Relaxed structures from a DFT study of Fe on Zr's site in Pb2ZrTiO6 (R3m)

They can include metastable forms and reference structures, such as a clean host or a free molecule. Learned potentials proposed many of the starting structures, and made any amorphous part.

A periodic cell (FeO36Pb12Ti6Zr5, net moment 4 μB), relaxed in DD-RSH-CAM with forces of up to 0.12 eV/Å left:
60
Lattice="5.7339 -6.621 -4.7477 -2.867 8.2762 -4.7477 5.7339 6.621 4.7477" pbc="T T T"
O 4.402 2.45 -7.686
O 2.972 0.164 -7.602
O 1.634 2.491 -7.63
Ti 2.752 1.607 -6.197
O 5.673 -1.641 -5.338
O 4.301 0.859 -5.333
O 2.963 3.311 -5.347
O 1.445 5.834 -5.323
O 4.338 5.782 -5.337
O 7.162 5.767 -5.336
Pb 5.613 3.342 -4.778
Pb 2.908 -1.641 -4.676
Pb 2.912 8.262 -4.71
Zr 5.785 0.019 -3.855
Zr 2.774 4.903 -3.901
Zr 8.528 5.064 -3.861
O 4.2 -0.785 -2.883
O 5.666 1.768 -2.862
O 1.277 4.091 -2.868
O 4.378 4.169 -2.906
O 2.949 6.688 -2.894
O 4.288 9.043 -2.868
O 1.618 9.072 -2.909
O 7.211 -0.965 -2.847
O 7.091 4.087 -2.846
Pb 5.417 6.494 -2.458
Pb 5.949 -3.231 -2.431
Pb 2.979 1.492 -2.383
Pb 8.7 1.886 -2.441
Pb 2.739 11.5 -2.422
Pb -0.084 6.604 -2.343
Ti 8.626 -1.568 -1.472
Ti 0.045 3.306 -1.505
Ti 5.772 3.289 -1.486
Ti 2.826 8.282 -1.486
Ti 2.853 -1.691 -1.449
O 1.314 2.452 -0.567
O 4.283 2.486 -0.578
O 9.997 2.488 -0.593
O 5.656 4.954 -0.572
O 1.419 7.469 -0.584
O 4.28 7.474 -0.576
O 2.902 9.918 -0.578
O 2.865 0.016 -0.55
O 8.633 -0.033 -0.535
O 7.132 2.504 -0.55
O 7.184 7.476 -0.501
O 4.346 12.405 -0.536
Pb 0.106 0.181 -0.085
Pb 2.917 4.733 0.023
Pb 5.525 9.896 -0.021
Fe 3.098 1.615 0.806
Zr 8.658 1.667 0.927
Zr 5.703 6.585 0.882
O 2.86 3.259 1.781
O 4.277 10.672 1.832
O 8.621 3.435 1.881
O 4.194 5.672 1.875
O 7.22 5.776 1.905
O 5.598 8.352 1.875

A periodic cell (FeO36Pb12Ti6Zr5, charge -1, net moment 5 μB), relaxed in DD-RSH-CAM with forces of up to 0.14 eV/Å left:
60
Lattice="5.7339 -6.621 -4.7477 -2.867 8.2762 -4.7477 5.7339 6.621 4.7477" pbc="T T T"
Pb 2.843 1.71 -9.452
O 4.184 2.37 -7.64
Ti 2.899 1.691 -6.218
O 5.771 -1.698 -5.304
O 4.29 0.832 -5.328
O 2.835 3.304 -5.322
O 1.434 5.8 -5.323
O 4.298 5.781 -5.334
O 7.11 5.752 -5.34
Pb 2.876 -1.636 -4.702
Pb 0.093 3.296 -4.692
Pb 5.79 3.334 -4.747
Zr 5.756 0.008 -3.883
Zr 8.654 4.968 -3.915
Zr 2.902 5.013 -3.843
O 1.385 9.096 -2.955
O 4.272 -0.888 -2.887
O 7.263 -0.929 -2.892
O 5.816 1.747 -2.891
O 1.384 4.071 -2.894
O 4.417 4.112 -2.87
O 7.127 4.073 -2.905
O 2.785 6.742 -2.858
O 8.494 6.697 -2.895
O 7.196 9.046 -2.885
O 4.159 9.067 -2.855
Pb 5.671 -3.226 -2.382
Pb 8.557 1.789 -2.398
Pb 5.934 6.645 -2.403
Pb 0.096 6.836 -2.444
Pb 2.816 1.639 -2.31
Ti 2.803 -1.674 -1.473
Ti 8.56 -1.6 -1.465
Ti -0.009 3.32 -1.467
Ti 5.72 3.345 -1.509
Ti 2.945 8.242 -1.479
O 2.903 0.004 -0.571
O 8.613 -0.022 -0.558
O 4.385 2.486 -0.596
O 7.208 2.504 -0.596
O 10.069 2.482 -0.563
O 5.791 4.973 -0.582
O 1.421 7.477 -0.604
O 7.179 7.456 -0.581
O 2.783 9.912 -0.599
O 1.455 2.478 -0.55
O 4.291 7.476 -0.543
O 4.353 12.45 -0.5
Pb 5.46 0.122 -0.027
Pb 2.818 4.795 0.034
Fe 2.705 1.622 0.905
Zr 8.521 1.667 0.909
Zr 5.715 6.59 0.913
O 2.914 3.318 1.804
O 8.643 3.42 1.878
O 4.232 5.686 1.882
O 7.294 5.775 1.881
O 5.795 8.344 1.882
O 4.366 10.642 1.874
Pb 5.313 3.131 2.216
